First-principles data

## orthorhombic silicon disulfide (Ibam)
r2SCAN+D4 results
volume: 24.5 Å³/atom
measured: volume 24.65 Å³/atom (diffraction)

## RuCoNiAl3 (P4mm)
MACE-MPA-0 (machine-learned potential) results
volume: 12.5 Å³/atom

## Ag2GaBS4 (I-4)
PBEsol results
volume: 18.2 Å³/atom

## CoPt3Al4 (R3), under an applied pressure of 4.5 GPa
HSE06 results
volume: 13.6 Å³/atom

## Ca4As2ClI (R-3m)
r2SCANh+SOC results
volume: 28.8 Å³/atom

## Mg3Zr2TiN6 (C2/m)
BLYP results
volume: 11.4 Å³/atom

## Li2Zn (Cmcm)
OFR2 results
volume: 15.1 Å³/atom

## Ba4Bi3SbO10 (P1)
r2SCAN results
volume: 18.7 Å³/atom

## Sc4La3GaO12 (P-1)
PBEsol results
volume: 13.5 Å³/atom

## silver aluminum disulfide (R3m)
SOGGA results
volume: 17.7 Å³/atom
measured: AgAlS2 (P3m1): volume 18.14 Å³/atom (diffraction)

## CdAlSbSe (R3m)
SevenNet-l3i5 (machine-learned potential) results
volume: 30.0 Å³/atom

## Cd3Zn2Se2Te3 (Imm2), (010) biaxial strain, ε = -2%
Stillinger-Weber (force field) results
volume: 28.4 Å³/atom

## YZr3Al8 (P3m1)
N12 results
volume: 18.0 Å³/atom

## TaMnIrNi (Pmmm)
PBEsol results
volume: 13.1 Å³/atom

## Mg2ScZn6 (P6/mmm)
r2SCAN results
volume: 16.7 Å³/atom

## MgHfPtZn (F-43m)
optPBE-vdW results
volume: 17.3 Å³/atom

## In3PSb2 (Imm2)
r2SCAN results
volume: 31.7 Å³/atom

## Fe4AsP (Imma)
PBEsol results
remark: not the ground state
volume: 11.5 Å³/atom

## SrNiAlGe2 (I4mm)
BLYP results
volume: 20.9 Å³/atom

## ordered Sn0.625Si0.375 (Amm2)
r2SCAN results
volume: 29.0 Å³/atom

## Sb2Se2Te (R-3m)
rVV10 results
volume: 30.0 Å³/atom
measured: Sb2Se2Te (R3m): volume 28.79 Å³/atom (diffraction)

## Ti3Mn2Fe (P4/mmm)
GAM results
remark: doubtful
volume: 14.4 Å³/atom

## Nb3AlC2N2 (P3m1)
r2SCAN results
volume: 13.0 Å³/atom

## Ge2Si (Imma)
PBEsol results
volume: 21.8 Å³/atom